First-principles data

| crystal | space group | case | method | remark | result | lab value |
|---|---|---|---|---|---|---|
| MgCdPd3Si | R3m | - | GGA-PBEsol | - | volume 15.9 Å³ per atom | - |
| BaRuNiAs2 | I-4m2 | - | r2SCAN+rVV10 | - | density of states within about 0.2 eV of the Fermi level 0.761 states/eV per atom | - |
| BAl3Sb4 | R3m | at a pressure of 1 GPa | r²SCAN | - | computed band gap 0.00 eV | - |
| CsRb3Na4Se2Te2 | I4mm | - | LMBJ | - | electron effective mass 0.35 electron masses | - |
| ScAlN2 | P-4m2 | - | GGA-PBEsol | - | lowest optical phonon at the zone centre (negative if imaginary) 268.6 cm⁻¹; mean lattice thermal conductivity at 300 K 83.86 W/(m K); lattice thermal conductivity across the c axis at 300 K 96.66 W/(m K); lattice thermal conductivity along the c axis at 300 K 58.25 W/(m K); mean lattice thermal conductivity at 300 K with a single isotope of each element 83.92 W/(m K) | - |
| Na7LiO4 | P-43m | - | GGA-PBEsol | doubtful: the cell and its end members may not have kept one structure | energy of mixing from Li2O and Na2O in the Fm-3m structure 44.37 meV/atom | - |
| CeCuGe | P6_3/mmc | +1.6% biaxial strain in (0001), no Poisson relaxation | PET-OMat-S (machine-learned potential) | without LO-TO splitting | highest zone-center phonon 207 cm⁻¹ | - |
| AgMnInTe3 | P1 | +3% equibiaxial strain in (100) | LDA+U | - | magnetic moment 0.00 μB per atom | - |
| Na2GeBr2Cl2 | Cmmm | - | HISS | - | hole mass (harmonic mean over directions) 1.150 m_e; shear modulus (Hill average) 9.72 GPa; Young's modulus (Hill average) 24.46 GPa; highest zone-centre vibration of the computed cell 210.2 cm⁻¹; Poisson's ratio (Hill average) 0.259; longitudinal speed of sound in a polycrystal 3.133 km/s | - |
| Hf2GeN4 | P-3m1 | - | r²SCAN | - | electron effective mass 0.30 electron masses | - |
| V3Mo3Al2C4 | P-3m1 | - | PET-OMat-S (machine-learned potential) | - | lowest optical phonon at the zone centre (negative if imaginary) 65.87 cm⁻¹ | - |
| Zr2VSi2 | P4/mbm | - | SevenNet-0 (machine-learned potential) | without LO-TO splitting | highest zone-center phonon 441 cm⁻¹ | - |
| scheelite-type NaBiW2O8 | I-4 | - | SCAN | - | computed band gap 3.36 eV | NaBiW2O8 (alloy, I41/a): band gap 3.6 eV (10 K, optical transmission) |
| Ag2B | Pnnm | - | GGA-PBEsol | without LO-TO splitting | highest zone-center phonon 470 cm⁻¹ | - |
| AgCu2 | I4/mmm | - | r²SCAN | - | volume 13.4 Å³ per atom | - |
| full-Heusler MnCo2Sn | - | shear strain of +3.38% between the [110] and [001] directions | HSE | doubtful | energy relative to the unstrained cell 4.868 meV/atom; shear stress 3.115 GPa | - |